First-principles data

CsSCN (space group Pnma) by r²SCAN+D3 -> longitudinal sound velocity 2.71 km s⁻¹, transverse sound velocity vt 1.35 km s⁻¹, Debye temperature θD 147 K; vs measured: Debye temperature = 132 K (from elastic constants, from room-temperature ultrasonic elastic constants)
barium iridate (space group Pm-3m, cubic) by BEEF-vdW -> longitudinal sound velocity 5.06 km s⁻¹, transverse sound velocity vt 2.58 km s⁻¹, Debye temperature θD 360 K; vs measured: BaIrO3 (3C): Debye temperature = 335 K (calorimetric, low-temperature specific heat)